Calculated properties

When cubic barium fluoride is calculated with vdW-DF3-opt2, the single-crystal elastic constant C33 is 92.8 GPa, the single-crystal elastic constant C44 is 25.1 GPa and the single-crystal elastic constant C66 is 25.1 GPa. When it is measured, the C44 is 25.7 GPa (single crystal, 298 K).
When LaRu4P12 (Im-3) is calculated with optB88-vdW, the single-crystal elastic constant C33 is 287 GPa, the single-crystal elastic constant C44 is 101 GPa and the single-crystal elastic constant C66 is 101 GPa.
When barium hexaboride (Pm-3m) is calculated with PBEsol, the single-crystal elastic constant C33 is 400 GPa, the single-crystal elastic constant C44 is 108 GPa and the single-crystal elastic constant C66 is 108 GPa.
We ran BLYP on TbN (Fm-3m) and found that its single-crystal elastic constant C33 is 292 GPa, its single-crystal elastic constant C44 is 117 GPa and its single-crystal elastic constant C66 is 117 GPa.
When pyrite-type platinum diantimonide (Pa-3) is calculated with vdW-DF3-opt2, the single-crystal elastic constant C33 is 219 GPa, the single-crystal elastic constant C44 is 45.7 GPa and the single-crystal elastic constant C66 is 45.7 GPa. Experiment gives it a C44 of 59 GPa (pyrite, single crystal, 298 K, ultrasonic pulse-echo).
We ran optB86b-vdW on terbium tetraboride (P4/mbm) and found that its single-crystal elastic constant C33 is 439 GPa, its single-crystal elastic constant C44 is 116 GPa and its single-crystal elastic constant C66 is 133 GPa.
We ran PBEsol on zircon-type gadolinium vanadate and found that its single-crystal elastic constant C33 is 308 GPa, its single-crystal elastic constant C44 is 42.7 GPa and its single-crystal elastic constant C66 is 14.2 GPa.
We ran HSE06+D3 on eta-TiNi3 (P63/mmc) and found that its single-crystal elastic constant C33 is 446 GPa, its single-crystal elastic constant C44 is 105 GPa and its single-crystal elastic constant C66 is 132 GPa.
When Be3Al2Si6O18 (P6/mcc) is calculated with B3LYP, the single-crystal elastic constant C33 is 284 GPa, the single-crystal elastic constant C44 is 65.6 GPa and the single-crystal elastic constant C66 is 89.8 GPa. Experimentally, Be3Al2Si6O18 (P6/mcc) has a C33 of 283.4 GPa (hexagonal, single crystal, 298 K), a C44 of 66.1 GPa (hexagonal, single crystal, 298 K) and a C66 of 97.25 GPa (beryl).
When chromite (FeCr2O4) is calculated with AM05, the single-crystal elastic constant C33 is 257 GPa, the single-crystal elastic constant C44 is 66.2 GPa and the single-crystal elastic constant C66 is 66.2 GPa. When it is measured, the C44 is 116.7 GPa (chromite, single crystal, 298 K).
When terbium phosphate (I41/amd) is calculated with AM05, the single-crystal elastic constant C33 is 366 GPa, the single-crystal elastic constant C44 is 70.1 GPa and the single-crystal elastic constant C66 is 17.0 GPa.
We ran vdW-DF-cx on niobium triselenide (P21/m) and found that its single-crystal elastic constant C33 is 106 GPa, its single-crystal elastic constant C44 is 33.8 GPa and its single-crystal elastic constant C66 is 20.1 GPa.
We ran r2SCAN+D3 on ilmenite-type magnesium metasilicate and found that its single-crystal elastic constant C33 is 386 GPa, its single-crystal elastic constant C44 is 114 GPa and its single-crystal elastic constant C66 is 159 GPa. When it is measured, the C33 is 368 GPa (single crystal, Brillouin spectroscopy at room conditions), the C44 is 106 GPa (ilmenite, single crystal) and the C66 is 152 GPa (ilmenite, single crystal).
We ran vdW-DF2 on zincochromite (zinc chromite) and found that its single-crystal elastic constant C33 is 235 GPa, its single-crystal elastic constant C44 is 78.8 GPa and its single-crystal elastic constant C66 is 78.8 GPa.
We ran vdW-DF3-opt2 on γ-tin nitride and found that its single-crystal elastic constant C33 is 252 GPa, its single-crystal elastic constant C44 is 127 GPa and its single-crystal elastic constant C66 is 127 GPa.
We ran AM05 on C54 titanium disilicide (Fddd) and found that its single-crystal elastic constant C33 is 436 GPa, its single-crystal elastic constant C44 is 73.9 GPa and its single-crystal elastic constant C66 is 128 GPa.